- orthorhombic KBiZr2O6 in Amm2: GGA-PBEsol mass density 6.099 g/cm^3, mean nearest-neighbour distance 2.137 Å, a-axis lattice constant 8.298 Å, cell parameter along the b axis 5.800 Å, cell length c 5.957 Å, average of the 6 shortest interatomic distances from the Zr site 2.098 Å
- tetragonal Nb2AuCuSi4 in P-4m2: GGA-PBEsol mass density 7.957 g/cm^3, mean nearest-neighbour distance 2.572 Å, a-axis lattice constant 3.609 Å, cell length c 8.949 Å, average of the 12 shortest interatomic distances from the Nb site 2.805 Å
- rhombohedral PtNi3 in R-3m, spins alternating (11-20) planes: GGA-PBEsol mass density 13.05 g/cm^3, mean nearest-neighbour distance 2.460 Å
- tetragonal InAl2P3 in I-4m2: DFT-LDA mass density 3.355 g/cm^3, mean nearest-neighbour distance 2.388 Å, a-axis lattice constant 3.940 Å, cell length c 16.68 Å, average of the 4 shortest interatomic distances from the P site 2.413 Å
- B2 TiFe, +3.6% biaxial strain in the (001) plane: GGA-PBEsol mass density 6.571 g/cm^3, mean nearest-neighbour distance 2.574 Å, minimum distance from Fe to its nearest neighbors 2.574 Å, longest Fe–neighbour distance in the first coordination sphere 2.574 Å, strain perpendicular to the (001) plane -1.575 %; vs measured: unstrained TiFe (Pm-3m): density 6.5 g/cm³ (298 K, as-cast)
- monoclinic PbSi5Ge6 in Cm: GGA-PBE mass density 4.623 g/cm^3, mean nearest-neighbour distance 2.439 Å, a-axis lattice constant 13.41 Å, cell parameter along the b axis 4.036 Å, cell length c 11.50 Å, conventional unit-cell parameter β 115.3 °
- rhombohedral BaI2 (barium iodide) in R-3m: rVV10 mass density 4.350 g/cm^3, mean nearest-neighbour distance 3.474 Å, a-axis lattice constant 5.242 Å, cell length c 37.64 Å, average of the 6 shortest interatomic distances from the Ba site 3.474 Å; vs measured: BaI2 (Pnma): density 5.15 g/cm³ (printed as specific gravity)
- trigonal In2YAlN4 in P3m1: GGA-PBEsol mass density 5.627 g/cm^3, mean nearest-neighbour distance 2.070 Å, a-axis lattice constant 3.491 Å, cell length c 11.22 Å, average of the 4 shortest interatomic distances from the Y site 2.202 Å
- infinite-layer CaCoO2 in P4/mmm: GGA-PBEsol mass density 4.879 g/cm^3, mean nearest-neighbour distance 2.020 Å, a-axis lattice constant 3.750 Å, cell length c 3.170 Å, average of the 4 shortest interatomic distances from the Co site 1.875 Å
- smithsonite (zinc carbonate): GGA-PBEsol mass density 4.454 g/cm^3, mean nearest-neighbour distance 1.456 Å, a-axis lattice constant 4.665 Å, cell length c 14.88 Å, average of the 6 shortest interatomic distances from the Zn site 2.105 Å; vs measured: density 4.3 g/cm³ (smithsonite), a = 4.653, c = 15.025 Å (calcite type (smithsonite), 299 K, X-ray diffraction)
- tetragonal InNaO in P4/mmm: GGA-PBEsol mass density 5.134 g/cm^3, mean nearest-neighbour distance 2.270 Å, a-axis lattice constant 3.346 Å, cell length c 4.444 Å, average of the 2 shortest interatomic distances from the Na site 2.366 Å
- MgZn2Te3 in P3m1: GGA-PBEsol mass density 5.015 g/cm^3, mean nearest-neighbour distance 2.661 Å, a-axis lattice constant 4.361 Å, cell length c 21.63 Å, average of the 4 shortest interatomic distances from the Te site 2.683 Å
- monoclinic SiWO5 in Pm: GGA-PBEsol mass density 5.131 g/cm^3, mean nearest-neighbour distance 1.734 Å, a-axis lattice constant 5.005 Å, cell parameter along the b axis 3.252 Å, cell length c 6.288 Å, conventional unit-cell parameter β 112.6 °
- trigonal Al3PAs2 in P3m1: GGA-PBEsol mass density 3.290 g/cm^3, mean nearest-neighbour distance 2.411 Å, a-axis lattice constant 3.964 Å, cell length c 9.708 Å, average of the 4 shortest interatomic distances from the Al site 2.428 Å
- PbCu2O2 in I41/amd: GGA-PBE mass density 7.803 g/cm^3, mean nearest-neighbour distance 1.984 Å, a-axis lattice constant 5.591 Å, cell length c 9.973 Å, average of the 6 shortest interatomic distances from the Pb site 2.708 Å
- rhombohedral ordered In1.5Ga0.5O3 in R3: GGA-PBE mass density 6.826 g/cm^3, mean nearest-neighbour distance 2.077 Å, a-axis lattice constant 5.455 Å, cell length c 14.45 Å, average of the 6 shortest interatomic distances from the Ga site 2.057 Å
- trigonal Ga3N2P in P3m1: r²SCAN mass density 5.270 g/cm^3, mean nearest-neighbour distance 2.027 Å, a-axis lattice constant 3.400 Å, cell length c 16.88 Å
- orthorhombic ZrSi (zirconium monosilicide) in Cmcm: GGA-PBEsol mass density 4.933 g/cm^3, mean nearest-neighbour distance 2.727 Å, a-axis lattice constant 3.687 Å, cell parameter along the b axis 6.393 Å, cell length c 6.814 Å, average of the 6 shortest interatomic distances from the Zr site 2.727 Å; vs measured: a = 3.764, b = 9.917, c = 3.748 Å (diffraction, on the paper's own axes); ZrSi (phase not stated): density 5.5 g/cm³
- hexagonal ordered Ge0.5Sn0.5C in P-6m2: rev-vdW-DF2 mass density 5.111 g/cm^3, mean nearest-neighbour distance 1.989 Å, a-axis lattice constant 3.445 Å, average of the 3 shortest interatomic distances from the Sn site 1.989 Å
- tetragonal Co2IrPd2Si5 in P4mm: GGA-PBEsol mass density 8.938 g/cm^3, mean nearest-neighbour distance 2.470 Å, a-axis lattice constant 2.847 Å, cell length c 15.21 Å, average of the 13 shortest interatomic distances from the Ir site 2.681 Å
- hexagonal AlB7P8 in P-6m2: PBE+D3(BJ) mass density 2.169 g/cm^3, mean nearest-neighbour distance 1.916 Å, a-axis lattice constant 3.319 Å, cell length c 28.12 Å, average of the 3 shortest interatomic distances from the P site 1.916 Å
- orthorhombic CaMnBiBr in Pmm2: GGA-PBEsol (remark: not the ground state) mass density 5.585 g/cm^3, mean nearest-neighbour distance 2.773 Å, a-axis lattice constant 4.497 Å, cell parameter along the b axis 5.506 Å, cell length c 4.610 Å, average of the 6 shortest interatomic distances from the Bi site 3.097 Å
- orthorhombic NiAgSn8 in C222: GGA-PBEsol mass density 7.862 g/cm^3, mean nearest-neighbour distance 2.711 Å, a-axis lattice constant 6.408 Å, cell parameter along the b axis 11.44 Å, cell length c 6.430 Å, average of the 8 shortest interatomic distances from the Ag site 2.881 Å
- orthorhombic Fe2CuAl in Pmmm: GGA-PBEsol mass density 7.143 g/cm^3, mean nearest-neighbour distance 2.476 Å, a-axis lattice constant 2.544 Å, cell parameter along the b axis 3.723 Å, cell length c 4.963 Å, average of the 12 shortest interatomic distances from the Fe site 2.553 Å